ZrSnO4 [Pmmm] / DD-r2SCANH with spin-orbit coupling / calculated VBM–CBM gap 4.65 eV
Ga2NaKTe4 [C2/c] / HSE06 hybrid DFT / calculated VBM–CBM gap 2.09 eV
Cu4B4TeSe7 [P2] / HSE06 hybrid DFT / calculated VBM–CBM gap 2.23 eV
Mg2AlNbO6 [R3] / DD-r2SCANH with spin-orbit coupling / calculated VBM–CBM gap 6.70 eV
SnAl2O5 [P2/m] / HSE06 hybrid DFT / calculated VBM–CBM gap 4.82 eV
EuGe2-type BaSi2 / r2SCAN+rVV10 / calculated VBM–CBM gap 0.00 eV; vs observed: BaSi2 (orthorhombic BaSi2 type, Pnma): band gap 1.3 eV (300 K, indirect)
Sm2O3 [C2/m] / r2SCAN meta-GGA (remark: 4f levels left out) / calculated VBM–CBM gap 4.28 eV; vs observed: Sm2O3 (B-form, C2/m): optical gap 5.04 eV (film, 298 K, UV absorption edge)
GaBiGe2Te6 [R3] / HSE06 hybrid DFT / calculated VBM–CBM gap 1.07 eV
Lu2Si2O7 [P41212] / HSE06 hybrid DFT / calculated VBM–CBM gap 7.00 eV; vs observed: Lu2Si2O7 (C2/m): optical gap 7.15 eV (10 K, exciton peak in synchrotron VUV luminescence excitation)
Zr3Pd3Sb4 [I-43d] / r2SCAN meta-GGA / calculated VBM–CBM gap 0.69 eV
BaCsSb [P4/nmm] / HSE06 hybrid DFT / calculated VBM–CBM gap 1.57 eV
YSF [P-6m2] / r2SCAN meta-GGA / calculated VBM–CBM gap 2.23 eV